Simulation summary

Formula, Symmetry, System, Functional, Remark, Result, measured
C49 TiSi2, Cmcm, -, PBEsol, -, unit-cell edge length a 3.518 angstrom; lattice constant b 13.35 angstrom; lattice parameter c 3.556 angstrom; mass per unit volume 4.139 g/cm3; average nearest-neighbor distance ⟨d_NN⟩ 2.486 angstrom; smallest interatomic separation 2.393 angstrom, "density 3.9 g/cm³ (C49); TiSi2 (Cmcm): a = 3.55, b = 13.49, c = 3.55 Å (film, X-ray diffraction, on the paper's own axes)"
In4GaP5, #8, "neutral missing In atom (site 4 of 4), supercell size: 30 atoms, reference: pure elements", RPBE, doubtful: it includes the strain energy of another functional's geometry, ΔE_f 3.9 eV, -
trigonal Te, P3221, "(0001) surface, 15.9 Å film", PBE, -, work function 4.4 eV, "Te (P3121): work function 4.73 eV (approximate, photoelectric threshold)"
ZrSnS2Se2, #6, "nanosheet, 2 monolayers", r²SCAN+D3(BJ), doubtful: the gap is so narrow that the bands may be crossed or inverted, calculated smallest direct gap 0.682 eV, -
sinoite (disilicon dinitride oxide), -, "(010) facet, film thickness 11.0 Å", HSE06, -, IP 7.5 eV, -
MgZnNF, #187, "(11-20) facet, film thickness 5.3 Å", PBEsol, -, IP 4.6 eV, -
Pb2SSe, #166, "neutral missing Pb atom, supercell size: 28 atoms, reference: pure elements", WC, doubtful: it includes the strain energy of another functional's geometry, ΔE_f 1.8 eV, -
Hf3TiSe8, #10, -, rev-vdW-DF2, -, calculated energy gap between occupied and unoccupied states 0.000 eV, -
fluorite-type SrCl2, Fm-3m, "(111) surface, 8.0 Å film", HSE06@PBE, -, calculated band gap 6.6 eV, bulk SrCl2 (Fm-3m): band gap 7.5 eV (Cl K and L2)
GaBP2, #156, "(11-20) facet, film thickness 3.5 Å", RPBE, -, IP 5.5 eV, -
LiBGeO4, #82, -, r²SCAN, -, E_f -2.3 eV atom⁻¹, -
Hf2ZrS6, R-3, "sheet, 1 layer", PBE+D3(BJ), -, IP 6.3 eV, -